First-principles data

| Formula | Symmetry | Case | Functional | Remark | top zone-centre optical mode [1/cm] | experiment |
|---|---|---|---|---|---|---|
| WMoS4 | - | sheet, +2.25% biaxial strain in its plane | PET-OMat-S (machine-learned potential) | without LO-TO splitting | 436 | - |
| W2PtNi intermetallic | Pmmm | - | EAM (force field) | without LO-TO splitting | 213 | - |
| Li2IrWO6 | R-3 | - | PET-OMat-S (machine-learned potential) | without LO-TO splitting | 825 | - |
| LiCaSb | P4/nmm | +3% biaxial strain in the (001) plane | PET-OMat-S+D3(BJ) (machine-learned potential) | without LO-TO splitting | 386 | - |
| Cd2AsCl | R3m | - | SevenNet-l3i5+D3(BJ) (machine-learned potential) | without LO-TO splitting | 217 | - |
| strontium carbide-I | - | - | PBE | without LO-TO splitting | 1860 | highest zone-centre phonon 1850 cm⁻¹ (powder) |
| Si3H | - | free-standing 2D crystal, -2% equibiaxial in-plane strain | PET-MAD-S 1.6 (machine-learned potential) | without LO-TO splitting | 2162 | - |
| antimony telluride | - | free-standing 2D crystal, uniaxial strain εxx = +0.8%, x ∥ shortest lattice vector | LDA | without LO-TO splitting | 182 | - |
| Sb4S3SeTe2 | - | free-standing 2D crystal, uniaxially strained by +4% along a shortest lattice vector, transverse dimensions unchanged | PBEsol | without LO-TO splitting | 243 | - |
| MoLaMnTlO6 | F-43m | - | PET-OMat-S (machine-learned potential) | without LO-TO splitting | 744 | - |
| cadmium zinc tin oxide CdZnSn2O6 | R3 | - | PBEsol | without LO-TO splitting | 601 | - |
| ordered Ta0.5Nb0.5W2 | F-43m | - | SevenNet-0 (machine-learned potential) | without LO-TO splitting | 223 | - |
| ε-InSe | P-6m2 | -3% biaxial strain in the (0001) plane | PBE+D3(BJ) | without LO-TO splitting | 236 | unstrained InSe (P-6m2): highest zone-centre phonon 226 cm⁻¹ (Raman scattering) |
| indium lithium oxide InLiO | P4/mmm | at 5 GPa | PBEsol | without LO-TO splitting | 379 | - |
| ordered Ta0.5Nb0.5C | P-6 | - | SevenNet-0 (machine-learned potential) | without LO-TO splitting | 736 | - |
| ordered Sn0.25Si0.75C | P-43m | - | PBEsol | without LO-TO splitting | 782 | - |
| magnesium silicon nitride | R3m | - | PET-OMat-S+D3(BJ) (machine-learned potential) | without LO-TO splitting | 1040 | MgSiN2 (wurtzite-derived orthorhombic, Pna21): highest zone-centre phonon 1026 cm⁻¹ (powder, Raman) |
| NiPtCu6 intermetallic | Fm-3m | - | r²SCAN | without LO-TO splitting | 272 | - |
| ordered BaTe0.75Se0.25 | Pm-3m | - | MACE-MPA-0 (machine-learned potential) | without LO-TO splitting | 101 | - |
| ordered Ge0.5Si0.5O2 | C222_1 | - | PBEsol | without LO-TO splitting | 1089 | - |
| TiWAl6 intermetallic | P4/mmm | - | PET-MAD-S 1.6 (machine-learned potential) | without LO-TO splitting | 382 | - |
| rhodium zinc germanide Rh2ZnGe3 | Fmm2 | - | PET-MAD-S 1.6 (machine-learned potential) | without LO-TO splitting | 277 | - |
| vanadium manganese boride VMnB4 | Pmmm | - | MACE-MPA-0 (machine-learned potential) | without LO-TO splitting | 906 | - |
| ordered Hf0.4Zr0.6N | R-3m | - | PBE | without LO-TO splitting | 507 | - |